DFT results

1. V₂PdCu (space group P4/mmm, no. 123): PET-OMat-S (machine-learned potential) lowest zone-center optical phonon frequency (negative if imaginary) 126.0 cm⁻¹
2. Pb₅HgSe₆ (space group C2/m, no. 12), -1.5% biaxial strain in the (001) plane: DFT-r2SCAN volume per atom 28.2 Å³ per atom
3. orthorhombic BaSi2 (space group Pnma), at 6 GPa: DFT-HSE06 calculated Eg^dir 1.191 eV [observed: BaSi2 (Pnma): smallest direct gap = 1.39 eV (film, 500 nm, 295 K, direct absorption edge from photocurrent spectrum)]
4. IrCo₃Ru (space group R3m, no. 160): mBEEF density of states N(E) averaged over approximately EF ± 0.2 eV 0.964 states/eV per atom, DOS spin polarization near EF -19.28 %, highest spin magnetic moment among all atomic sites 1.977 Bohr magnetons
5. TiTaFeNi (space group F-43m, no. 216): DFT-PBEsol density of states N(E) averaged over approximately EF ± 0.2 eV 1.046 states/eV per atom, average electron speed at the Fermi level 3.130 10⁵ m/s, DOS spin polarization near EF 14.51 %, arithmetic mean of the Voigt and Reuss shear moduli 31.97 GPa, isotropic Young's modulus in the Voigt–Reuss–Hill (VRH) scheme 91.27 GPa, C11 225.7 GPa
6. CoSnO₃ (space group R-3, no. 148): DFT-HSE06 a 5.294 Å, lattice constant c 14.09 Å, crystallographic density Dx 6.575 g cm⁻³, average nearest-neighbor distance 2.036 Å, shortest Co–neighbor distance in the first coordination shell 2.061 Å, longest Co–neighbour distance in the first coordination sphere 2.242 Å
7. Ba₂PbTe₃ (space group P-3m1, no. 164), +1% biaxial strain in the (0001) plane: DFT-r2SCAN volume per atom 41.3 Å³ per atom
8. InGa₂ (space group I4/mmm, no. 139), +2% biaxial strain in the (001) plane: HSE12s calculated band gap 0.00 eV
9. CuZnS₂O₈ (space group C2/m, no. 12), +2.25% biaxial strain in the (001) plane: DFT-HSE06 highest spin magnetic moment among all atomic sites 0.817 Bohr magnetons, strain-induced change in total energy 6.024 meV per atom, average in-plane normal stress (+ tensile, − compressive) 3.674 GPa
10. ZnMoN₂ (space group P6₃mc, no. 186): DFT (LDA) ΔHf -0.66 eV atom⁻¹
11. IrPt (space group I4₁/amd, no. 141): DFT-r2SCAN density of states N(E) averaged over approximately EF ± 0.2 eV 1.093 states/eV per atom, average electron speed at the Fermi level 4.613 10⁵ m/s, arithmetic mean of the Voigt and Reuss shear moduli 146.0 GPa, isotropic Young's modulus in the Voigt–Reuss–Hill (VRH) scheme 380.9 GPa, C11 483.4 GPa, C12 249.6 GPa
12. PtSn4-type IrSn₄, +2% uniaxial strain along [001]: DFT-r2SCAN longest Ir–neighbour distance in the first coordination sphere 2.784 Å, average lateral strain -0.508 %
13. GaAl₄P₂As₃ (space group I-4m2, no. 119): SG4 lowest zone-center optical phonon frequency (negative if imaginary) 69.66 cm⁻¹
14. HoCo₃Cu₂ (space group P6/mmm, no. 191): DFT-r2SCAN ΔHf -0.14 eV atom⁻¹
15. Ga₄Al₂As₃Sb₃ (space group P3m1, no. 156): DFT-r2SCAN arithmetic mean of the Voigt and Reuss shear moduli 37.51 GPa, isotropic Young's modulus in the Voigt–Reuss–Hill (VRH) scheme 93.51 GPa, C11 115.8 GPa, C12 37.71 GPa, C13 29.06 GPa, C33 130.2 GPa
16. Rb₂CdGeTe₄ (space group I-42m, no. 121): BEEF-vdW volume per atom 38.4 Å³ per atom
17. LuIn₂BiTe₄ (space group P2/m, no. 10): N12 volume per atom 33.0 Å³ per atom
18. Ca₃Cu₂O₄Cl₂ (space group I4/mmm, no. 139), +2% biaxial strain in the (100) plane: LAK calculated band gap 0.00 eV [observed: unstrained Ca3Cu2O4Cl2 (I4/mmm): band gap = 1.4 eV (single crystal, 77 K, scanning tunnelling spectroscopy)]
19. SrBi₂O₄ (space group C2/m, no. 12), -3% biaxial strain in the (100) plane, other dimensions held: r2SCAN+D3(BJ) (remark: doubtful) mh* (harmonic average over directions) 1.347 m0
20. MgHf3N4 (space group I4/mmm): MACE-MPA-0 (machine-learned potential) C44 135.3 GPa, Poisson's ratio from the Hill-averaged bulk and shear moduli 0.253, aggregate compressional wave velocity VP 6.086 km s⁻¹, isotropic aggregate VS 3.500 km s⁻¹, Debye temperature from elastic constants 516.0 K
21. Bi2GeO5 (space group Cmc21), +1.5% biaxial strain in the (001) plane: DFT-r2SCAN calculated Eg^dir 3.086 eV [observed: Bi2GeO5 (orthorhombic, Cmc21): optical gap = 3.35 eV (powder, nanostructure, from absorption edge near 370 nm, nanosheet microflowers, UV-vis diffuse reflectance)]
22. SnZrO₃ (space group P4mm, no. 99): rSCAN ΔHf -2.66 eV atom⁻¹
23. Sc4WMn5 (space group P4/mmm), spins alternating (110) planes: DFT-PBEsol highest spin magnetic moment among all atomic sites 2.338 Bohr magnetons, ΔE vs. FM start 75.33 meV per Mn atom, DOS spin polarization near EF -3.18 %
24. Pb₇Se₃Te₄ (space group R-3m, no. 166), R-3m order with 43% unlike pairs: DFT-r2SCAN volume per atom 32.5 Å³ per atom